First-principles data

| compound | space group | case | experimental value | functional | remark | result |
|---|---|---|---|---|---|---|
| C49-titanium disilicide | - | - | - | TPSS | doubtful: the average over energy may be far from the value at the Fermi level itself, and can even change the other way | DOS within ~0.2 eV of EF 0.261 states/eV per atom |
| monoclinic Ge2SiN4 | No. 9 | +2.25% shear strain between [010] and [001] | - | optB88-vdW | - | electron band mass 0.31 m₀ |
| tetragonal TaIrAl2 | No. 119 | - | - | MACE-MPA-0 (machine-learned potential) | - | E_form -0.45 eV per atom |
| trigonal Mo4S5Se3 | No. 156 | -2.4% biaxial strain in the (0001) plane | - | PET-OMat-S+D3(BJ) (machine-learned potential) | - | atomic volume 17.6 Å³ per atom |
| trigonal CdHgSTe | No. 156 | - | - | r²SCAN | - | atomic volume 30.6 Å³ per atom |
| PbSi5C6 | P3m1 | - | - | GFN1-xTB (tight binding) | - | B0 184 GPa |
| hexagonal Na2Pt | No. 194 | +1.5% biaxial strain in the (10-10) plane | - | PBE | - | energy difference ΔE with respect to the unstrained lattice 1.017 meV/atom; avg. in-plane stress (+ = tension) 0.630 GPa |
| tetragonal sodium pertechnetate (NaTcO4) | No. 88 | at 3 GPa | - | HSE06 | - | calculated band gap 4.04 eV |
| δ-WN | P-6m2 | -0.75% biaxial strain in the (0001) plane | unstrained WN (P-6m2): volume = 10.23 Å³/atom (diffraction) | PBEsol | - | atomic volume 10.0 Å³ per atom |
| tetragonal Pb2SnGe | No. 115 | -1% uniaxial strain along [110] | - | r²SCAN | - | length of lattice vector a 4.618 Å; c lattice constant 6.595 Å; mass per unit volume 7.153 g/cm3; nearest-neighbor distance averaged over all atoms 2.808 Å; shortest bond length from Sn to its first coordination sphere 2.900 Å; longest Sn bond length in the first coordination shell 2.900 Å |
| In3PSb2 | Imm2 | -0.75% uniaxial strain along [100] | - | PBEsol | - | longest Sb bond length in the first coordination shell 2.823 Å; avg. transverse strain εT 0.209 % |
| cubic tantalum (Ta) | No. 229 | - | bulk modulus = 200 GPa | AM05 | - | B0 213 GPa |
| rhombohedral Cd3Zn2O5 | No. 166 | -1% uniaxial strain along [0001] | - | PBE | - | atomic volume 12.1 Å³ per atom |
| cubic Al3InP4 | No. 215 | on the lattice of InGa3P4 | - | PBEsol | - | static k value 11.2 |
| hexagonal NbPF | No. 187 | - | - | PBE+D3(BJ) | - | mass per unit volume 5.112 g/cm3; nearest-neighbor distance averaged over all atoms 2.415 Å; length of lattice vector a 2.895 Å; c lattice constant 12.79 Å; ⟨d⟩ from the F site to its 3 NNs 2.237 Å |
| tetragonal hafnium germanate (HfGeO4) | No. 113 | +2.4% biaxial strain in the (001) plane | - | PBEsol | without LO-TO splitting | maximum zone-center phonon frequency (no LO-TO splitting) 768 1/cm |
| tetragonal ScP2S4I | No. 123 | - | - | PBEsol | - | E_form -0.54 eV per atom |
| orthorhombic H2SeO4 | No. 19 | +1% uniaxial strain along [010] | - | rev-vdW-DF2 | - | electron band mass 0.64 m₀ |
| ZnCr2O4 | Fd-3m | -1.2% biaxial strain in the (001) plane | unstrained ZnCr2O4 (cubic spinel, Fd-3m): highest zone-centre phonon = 692 cm⁻¹ (single crystal, Raman scattering) | MACE-MPA-0 (machine-learned potential) | not the ground state; without LO-TO splitting | maximum zone-center phonon frequency (no LO-TO splitting) 621 1/cm |
| rhombohedral magnesium germanium nitride (MgGeN2) | No. 166 | - | - | PET-OMat-S (machine-learned potential) | - | E_form -0.38 eV per atom |
| monoclinic TiNb2TaC4 | No. 10 | - | - | PET-OMat-S (machine-learned potential) | - | G_VRH 171.0 GPa; Hill-averaged Young's modulus 427.4 GPa; Poisson's ratio (Hill) 0.249; longitudinal wave speed cL in a polycrystal 7.694 km s⁻¹; transverse wave speed cT in a polycrystalline solid 4.445 km s⁻¹; ΘD (elastic) 658.7 K |
| Bi2Sb2S3Te3 | R3m | +3% biaxial strain in the (001) plane | - | PBE+D3(BJ) | - | length of lattice vector a 4.259 Å; c lattice constant 55.15 Å; mass per unit volume 6.556 g/cm3; nearest-neighbor distance averaged over all atoms 2.940 Å; shortest bond length from Bi to its first coordination sphere 2.795 Å; longest Bi bond length in the first coordination shell 3.051 Å |
| orthorhombic CaMgMn2Bi4 | No. 25 | - | - | PBEsol | - | maximum atom-resolved spin moment 3.412 μB |
| orthorhombic Y2Sc5N7 | No. 71 | - | - | PBEsol | - | longest Sc bond length in the first coordination shell 2.325 Å |